Compound; Symmetry; System; Theory; Remark; Result; experiment
GaAlO3; R3c; -1.2% biaxial strain in the (0001) plane; DFT-PBE; -; theoretical direct band gap 4.218 eV; GaAlO3 (alloy, R-3c): band gap 6.45 eV (film, XPS energy-loss onset)
PbSnO3 (lead metastannate); Amm2; -; HSE06@PBE; -; theoretical direct band gap 3.436 eV; PbSnO3 (Fd-3m): band gap 2.8 eV (powder, UV-vis diffuse reflectance)
Ag2AuSn; Pmm2; -; SevenNet-0 (machine-learned potential); without LO-TO splitting; highest Γ-point phonon frequency 132 cm⁻¹; -
ordered W0.5Mo0.5S1.5Se0.5; Cm; -; r2SCAN+rVV10; doubtful; CBM effective mass 0.59 mₑ; -
MnFeNi6; P4/mmm; -; PET-OMat-S (machine-learned potential); -; ΔHf -0.11 eV/atom; -
NbMo2ReS8; -; atomically thin sheet, +1% biaxial strain in its plane; RPBE; -; ionization energy 5.47 eV; -
Si2GeSn; Pmm2; +3% shear strain between [100] and [001]; GFN1-xTB (tight binding); -; frequency of the lowest Γ-point optical mode (negative values denote imaginary frequencies) 57.48 cm⁻¹; -
TaReS4; P-6m2; at 1 GPa; optB86b-vdW; -; N(E) within ~0.2 eV of EF 0.741 states/eV per atom; -
monoclinic silver(II) oxide; -; -0.8% biaxial strain in the (001) plane; DFT-PBE; -; frequency of the lowest Γ-point optical mode (negative values denote imaginary frequencies) 54.62 cm⁻¹; -
LiVO2; R3m; -; DFT-PBE; doubtful; atomic volume 8.7 Å³/atom; -
MnCoSi; Pnma; -; DFT-PBEsol; -; "lattice parameter a 5.612 Å; lattice constant b 3.600 Å; c 6.781 Å; density 6.882 g/cm³; mean nearest-neighbour (NN) spacing 2.309 Å"; a = 5.863, b = 3.689, c = 6.859 Å (polycrystal, 295 K, X-ray diffraction, on the paper's own axes)
ordered Sn1.5Ge1.5N4; P-6; +2% uniaxial strain along [1-100], other dimensions held; PET-OMAD-S+D3(BJ) (machine-learned potential); -; "strain energy per atom 2.264 meV/atom; uniaxial stress (+ tensile, − compressive) 2.648 GPa"; -
HfGeO4 (hafnium germanate); P4/mmm; -; WC; -; ΔHf -2.19 eV/atom; -
Sr2TiTaO6; P4/mmm; +2.25% shear strain between [110] and [001]; vdW-DF-C09; -; "N(E) within ~0.2 eV of EF 0.197 states/eV per atom; strain energy per atom 1.738 meV/atom; shear component of the stress tensor 2.030 GPa"; -
ordered Ta3.5Nb0.5CN; Pm; -2.4% biaxial strain in the (010) plane; DFT-r2SCAN; -; "maximum distance from C to its first-shell neighbors 2.181 Å; out-of-plane strain ε⊥ for the (010) orientation 1.833 %"; -
BiAsN2F2; -; atomically thin sheet; DFT-PBEsol; -; "lattice parameter a 5.149 Å; mean nearest-neighbour (NN) spacing 1.821 Å; out-of-plane distance between the outermost atoms 4.678 Å"; -
NbTiSiGe; Pmmm; at 2.5 GPa; DFT-PBE; -; theoretical energy gap 0.00 eV; -
BeZnSe2; I-42d; -; DFT-PBE; -; CBM effective mass 0.17 mₑ; -
ZnSe (zinc selenide); P3m1; -; DFT-r2SCAN; -; atomic volume 22.7 Å³/atom; ZnSe (F-43m): volume 22.55 Å³/atom (diffraction)
PtPdGeSi; Pmn21; -1% uniaxial strain along [001]; DFT-PBE; -; "maximum distance from Si to its first-shell neighbors 2.573 Å; average transverse strain 0.360 %"; -
IrPtCu9Al; Imm2; -; DFT (LDA); -; atomic volume 11.8 Å³/atom; -
V2WTi2C5; R-3m; -; DFT-PBEsol; -; N(E) within ~0.2 eV of EF 0.344 states/eV per atom; -
CsKH6SnO6; R3; +3% biaxial strain in the (0001) plane, other dimensions held; DFT (LDA); -; theoretical direct band gap 3.417 eV; -
nevskite (BiSe); P-3m1; +1.6% biaxial strain in the (0001) plane; PBE+D3(BJ); -; out-of-plane strain ε⊥ for the (0001) orientation -1.883 %; -